Within rev-vdW-DF2, PbSiP2 (R3m) is found to have an a-axis length of 3.765 Å, a lattice parameter c of 25.74 Å, a density ρ of 4.685 g/cc, a nearest-neighbor distance averaged over all atoms of 2.358 Å, a d_min(Si–first shell) of 2.210 Å and a distance from silicon to the furthest atom in its first coordination sphere of 2.367 Å.
Within PET-OMAD-S (machine-learned potential), rhombohedral Al₂AsP (R3m, No. 160) is found to have an average volume per atom of 21.6 Å3/atom.
Within r2SCAN+rVV10, trigonal Mo₃ReS₄Se₄ (P3m1, No. 156) (-1% equibiaxial strain in (0001)) is found to have a density of electronic states g(E) within roughly 0.4 eV on either side of the Fermi level of 0.243 states/eV per atom.
Within Stillinger-Weber (force field), wurtzite gallium mononitride (P6₃mc, No. 186) (+2.4% equibiaxial strain in (112̄0)) is found to have an average volume per atom of 11.8 Å3/atom. In experiments on unstrained GaN (P63mc), the volume is 11.52 Å³/atom (diffraction).
orthorhombic zirconium hafnium oxide Zr₃HfO₈ (Pmm2, No. 25) (uniaxially strained by +1.5% along [100]) was studied in PBEsol, where its average volume per atom equals 11.1 Å3/atom.
cubic Ti-Mo-Ir compound Ti₂MoIr (Fm3̄m, No. 225) was studied in PET-OMAD-S (machine-learned potential), where its average volume per atom equals 14.7 Å3/atom.
Within PET-MAD-S 1.6 (machine-learned potential), tetragonal CsTi₂CP (P4mm, No. 99) is found to have a lowest ω_opt(Γ) (< 0 if imaginary) of 62.90 cm^-1.
Within PBEsol, monoclinic gallium aluminum oxide GaAlO₃ (Cm, No. 8) (at p = 3 GPa) is found to have an average volume per atom of 9.8 Å3/atom.
Within LDA, rhombohedral GST-124 (R3̄m, No. 166) (uniaxially strained by +2% along [11̄00]) is found to have an average volume per atom of 28.9 Å3/atom.
Within PBE, tetragonal La₃BiO₄Cl₄ (I4mm, No. 107) is found to have an average volume per atom of 19.8 Å3/atom.
Within LDA, rhombohedral cobalt nickel silicide Co₃NiSi₈ (R3̄m, No. 166) (-3% equibiaxial strain in (0001)) is found to have an average volume per atom of 11.8 Å3/atom.
orthorhombic Cs₂AgAuI₃Cl₃ (Amm2, No. 38) (Amm2 atomic arrangement with 67% mixed pairs) was studied in r2SCAN0, where its computed electronic band gap equals 1.87 eV.
zinc-blende gallium monophosphide (F4̄3m, No. 216) (in the unit cell of AlP) was studied in HSE06@PBE, where its computed direct band gap equals 2.617 eV. Measurements on unstrained GaP (F-43m) find a smallest direct gap of 2.76 eV (E0 transition).
triclinic HfSiGe₂O₈ (P1̄, No. 2) was studied in PBEsol, where its computed direct band gap equals 2.052 eV.
trigonal scandium vanadium chloride ScVCl₆ (P3̄1m, No. 162) was studied in PBE+D3(BJ), where its average volume per atom equals 25.1 Å3/atom.
diamond (carbon) (-1.5% equibiaxial strain in (001)) was studied in PBE, where its total (electronic + ionic) dielectric constant equals 5.8. When unstrained C (cubic, Fd-3m) is measured, the static permittivity is 5.7.
monoclinic Sn₂Sb₂Se₅ (Cm, No. 8) was studied in r2SCAN, where its average volume per atom equals 28.8 Å3/atom.
rock-salt indium monoarsenide (+0.8% equibiaxial strain in (111)) was studied in GFN1-xTB (tight binding) (remark: without LO-TO splitting), where its highest optical phonon frequency at Γ equals 211 cm^-1. When unstrained InAs (F-43m) is measured, the highest zone-centre phonon is 215 cm⁻¹ (polycrystal, far-infrared reflectivity).
Within PBEsol, rhombohedral niobium vanadium carbide Nb₄VC₅ (R3̄m, No. 166) (+1% equibiaxial strain in (112̄0)) is found to have a lattice parameter c of 38.24 Å, a density ρ of 7.477 g/cc, a nearest-neighbor distance averaged over all atoms of 2.188 Å, a d_min(Nb–first shell) of 2.213 Å, a distance from niobium to the furthest atom in its first coordination sphere of 2.243 Å and an out-of-plane strain ε⊥ for the (112̄0) orientation of -0.641 %.
hexagonal tripotassium antimonide (P6₃/mmc, No. 194) (at p = 4.5 GPa) was studied in HSE06, where its computed direct band gap equals 1.445 eV. In experiments on K3Sb (α, P63/mmc) at ambient pressure, the band gap is 1.1 eV.
Within vdW-DF-cx, 3C-carborundum (F4̄3m, No. 216) ([001] axis strained by -1.5%, remaining dimensions unchanged) (remark: without LO-TO splitting) is found to have a highest optical phonon frequency at Γ of 815 cm^-1. Experiment gives unstrained SiC (3C (zinc blende), F-43m) a highest zone-centre phonon of 797.5 cm⁻¹ (292 K, FTIR reflectance).
Within PBE, trigonal niobium zirconium oxide NbZr₂O₆ (P3̄m1, No. 164) (+0.5% equibiaxial strain in (112̄0)) is found to have an out-of-plane strain ε⊥ for the (112̄0) orientation of -0.527 %.
Within LDA, cubic vanadium monoboride (Fm3̄m, No. 225) (uniaxially strained by -1.5% along [110]) is found to have a density of states at the Fermi energy of 0.263 states/eV per atom, a mean Fermi velocity ⟨vF⟩ of 4.360 10⁵ m/s, an energy relative to the unstrained structure of 2.348 meV atom⁻¹ and an applied uniaxial stress (σ > 0 for tension) of -5.258 GPa.
Within rev-vdW-DF2, alpha-tin(II) oxide (P4/nmm, No. 129) is found to have a bulk elastic modulus of 39 GPa. As measured, it has a bulk modulus of 35 GPa.
Within HSEsol, tetragonal Ga₂PN (P4̄m2, No. 115) (at p = 2 GPa) is found to have a computed direct band gap of 0.243 eV.
Au2BiAsO8 (C2) (+1% uniaxial strain along [100]) was studied in PW91, where its computed electronic band gap equals 1.06 eV.
Within PBE, monoclinic LaYTaNbO₈ (P2, No. 3) (-0.75% equibiaxial strain in (001)) is found to have a hole effective mass (harmonic mean over directions) of 1.902 m_e, an energy relative to the unstrained structure of 1.061 meV atom⁻¹ and a mean in-plane normal stress in the tension-positive convention of -1.720 GPa.
MgZnO2 (Cm) (-1% biaxial strain in the (100) plane) was studied in PET-MAD-S 1.6 (machine-learned potential), where its average volume per atom equals 11.7 Å3/atom.
CdHgZn2Te4 (Cm) (+1% uniaxial strain along [010]) was studied in HSE06@PBE, where its computed electronic band gap equals 1.03 eV.
Within PBE, rhombohedral sodium lutetium sulfide (R3̄m, No. 166) (under +1.2% shear between [11̄00] and [112̄0]) is found to have a nearest-neighbor distance averaged over all atoms of 2.747 Å, a d_min(S–first shell) of 2.695 Å and a distance from sulfur to the furthest atom in its first coordination sphere of 2.928 Å.
rhombohedral titanium tantalum carbide TiTaC₂ (R3̄m, No. 166) was studied in PBEsol, where its density of electronic states g(E) within roughly 0.2 eV on either side of the Fermi level equals 0.294 states/eV per atom and its mean Fermi velocity ⟨vF⟩ equals 6.744 10⁵ m/s.
ScTaO4 (Cmmm) was studied in HSE06, where its computed electronic band gap equals 4.04 eV.